CsO₈ScSe₂ [P-3m1], at the lattice parameters of ScTlSe₂O₈ by DD-RSH-CAM -> onset of strong absorption (10 per μm) 9.310 eV, reflectance at 589 nm 4.866 %, refractive index at 589 nm 1.566, extinction coefficient at 589 nm 0.000, refractive index at 193 nm 1.679, extinction coefficient at 193 nm 0.000
La₂NiSb [Pnma] by optB86b-vdW -> density of states within about 0.4 eV of the Fermi level 0.824 states/eV per atom
CaO₁₀SrTi₄ [P1], biaxial ε∥ = -1%, (100) plane by HSE -> lattice constant a 5.708 Å, lattice constant b 5.652 Å, lattice constant c 7.287 Å, density 3.860 g/cm³, mean distance to the nearest neighbour 1.869 Å, shortest distance from Ti to its first shell of neighbours 1.777 Å
ullmannite-type BiIrS by PET-OMat-S (machine-learned potential) -> volume 20.0 Å³/atom
ZrMo2O8 [P-3m1], -1% uniaxial strain along [1-100] by AK13 (remark: doubtful) -> hole mass (harmonic mean over directions) 5.372 m_e
B₂CY [Pmma], at the lattice parameters of UB₂C by HISS -> calculated band gap 0.00 eV
Al₄Nb₂Y [I4/mmm] by HSE -> elastic constant C33 246.7 GPa, elastic constant C44 85.07 GPa, Poisson's ratio (Hill average) 0.211, longitudinal speed of sound in a polycrystal 6.970 km/s, transverse speed of sound in a polycrystal 4.217 km/s, elastic Debye temperature 525.2 K
Pb₃SeTe₂ [P-3m1] by rSCAN -> energy of formation -0.56 eV/atom
Ni₄Zn₂Zr₃ [C2/m] by mBEEF (remark: doubtful: it includes the strain energy of another functional's geometry) -> energy of formation -0.39 eV/atom
LuSn₂Zn [P4/nmm] by WC -> energy of formation -0.41 eV/atom
CdHg₂STe₂ [I-4m2] by PET-MAD-S 1.6 (machine-learned potential) -> volume 32.1 Å³/atom
Ba₃Cu₂O₅S₂Sc₂ [I4/mmm] by r²SCAN -> energy of formation -2.68 eV/atom
LaAu2GeSb [P4/nmm] by vdW-DF3-opt1 -> volume 22.9 Å³/atom
Mo₂Ni₅Rh [Amm2] by PET-OMat-S (machine-learned potential) -> shear modulus (Hill average) 89.04 GPa, Young's modulus (Hill average) 236.4 GPa, Poisson's ratio (Hill average) 0.328, longitudinal speed of sound in a polycrystal 5.910 km/s, transverse speed of sound in a polycrystal 2.993 km/s, elastic Debye temperature 432.9 K
Ag₄In₄S₃Se₅ [P1], biaxial ε∥ = -1%, (001) plane by PET-OMat-S (machine-learned potential) -> volume 27.3 Å³/atom
Ni [R-3m] by PET-OMat-S (machine-learned potential) -> volume 10.8 Å³/atom; vs experimental value: Ni (Fm-3m): volume 10.94 Å³/atom (293 K, diffraction)
Cd₂SeSn₂Te₃ [C2/m], at the lattice parameters of Sn₂Ge₂SeTe₃ by GGA-PBEsol -> density of states within about 0.2 eV of the Fermi level 0.147 states/eV per atom
Nb₁₀Si₇ [P-31m] by HSE -> elastic constant C33 386.4 GPa, elastic constant C44 96.28 GPa, Poisson's ratio (Hill average) 0.260, longitudinal speed of sound in a polycrystal 7.229 km/s, transverse speed of sound in a polycrystal 4.115 km/s, elastic Debye temperature 542.9 K
Sr2MnZnO2SeS [P3m1] by MACE-MPA-0 (machine-learned potential) -> volume 21.0 Å³/atom
Au₅CaSi₂ [Immm], -1% axial strain in the [010] direction by HSE -> volume 19.1 Å³/atom
O₂Ti [P6₃/mmc] by HSE -> onset of strong absorption (10 per μm) 5.112 eV, reflectance at 589 nm 6.714 %, refractive index at 589 nm 1.700, extinction coefficient at 589 nm 0.000, refractive index at 193 nm 1.707, extinction coefficient at 193 nm 0.997; vs experimental value: O2Ti (phase not stated): refractive index 2.72 (powder, at 589 nm, pigment)
ordered PtSe₁.₂Te₀.₈ [P-3m1] by r2SCAN+D3(BJ) -> lattice constant a 3.870 Å, lattice constant c 25.64 Å, density 9.783 g/cm³, mean distance to the nearest neighbour 2.589 Å, shortest distance from Se to its first shell of neighbours 2.546 Å, longest distance from Se to its first shell of neighbours 2.576 Å
Ir₂SiZr [Cmcm], biaxial ε∥ = -2.25%, (010) plane by vdW-DF2 -> density of states within about 0.2 eV of the Fermi level 0.564 states/eV per atom
AuMgRuTa [F-43m] by GGA-PBEsol -> volume 16.1 Å³/atom